* Cu$_{2}$S (C2/m): HSE06+D3(BJ) computed E$_{g}$^dir 0.645 eV; vs expt.: Cu2S (γ (chalcocite), P21/c): smallest direct gap = 1.83 eV (film, 300 K, transmission and reflection)
* AgCuMgSnTe4 (I-4): HSE06 computed E$_{g}$^dir 0.832 eV
* B4Se4ClF3 (Amm2): HSE06+D3 atomic volume 23.2 Å³/atom
* Pd3CuIn2 (P4/mmm): HSE06 B$_{0}$ 133 GPa
* V$_{5}$RuGe$_{2}$ (P-4m2): PET-OMAD-S (machine-learned potential) B$_{0}$ 194 GPa
* hcp In (P63/mmc): r2SCAN (remark: doubtful) ⟨v$_{F}$⟩ 14.00 10⁵ m/s
* MgCdSeS (Pmm2), -2.25% biaxial strain in the (001) plane: rVV10 atomic volume 20.6 Å³/atom
* RbSr$_{3}$ZnPAs$_{2}$ (Pmm2): HSE06 atomic volume 36.5 Å³/atom
* VPd$_{2}$ (Immm), -2.4% uniaxial strain along [001]: PBEsol atomic volume 13.7 Å³/atom; vs expt.: unstrained VPd2 (Immm): volume = 14.18 Å³/atom (diffraction)
* WMoPt$_{2}$ (Pmmm), on the lattice of WMoRh2: HISS (remark: doubtful) ⟨v$_{F}$⟩ 4.657 10⁵ m/s
* TaVN$_{2}$ (P31m): SevenNet-0 (machine-learned potential) formation energy per atom -0.85 eV atom⁻¹
* Ti$_{4}$Ru (I4/m): PBEsol atomic volume 15.5 Å³/atom
* Mn$_{2}$FeSi (P4/mmm): PBEsol lowest q = 0 optical phonon frequency ν$_{opt}$ (minus sign if imaginary) 139.4 1/cm
* trigonal BaSi2 (P-3m1): r2SCAN electrical resistivity at 300 K 32.3 μΩ-cm
* Hf$_{3}$Te$_{2}$ (I4/mmm): rVV10 atomic volume 25.6 Å³/atom
* Cs$_{2}$KRbAu$_{2}$P$_{2}$ (Pm), at 4 GPa: r2SCAN lowest q = 0 optical phonon frequency ν$_{opt}$ (minus sign if imaginary) 46.80 1/cm